Calculated properties

| crystal | space group | system | method | remark | result | measured |
|---|---|---|---|---|---|---|
| Pb<sub>2</sub>ScBa<sub>3</sub>O<sub>9</sub> | P-3m1, trigonal | neutral Pb monovacancy (VPb), 30-atom simulation cell, with respect to the elemental phases | AM05 | doubtful: it includes the strain energy of another functional's geometry | E<sub>f</sub> 8.66 eV | - |
| BaCoO2 | P3121 | - | r2SCAN | - | atomic volume 16.7 Å^3/atom | volume = 16.62 Å³/atom (diffraction) |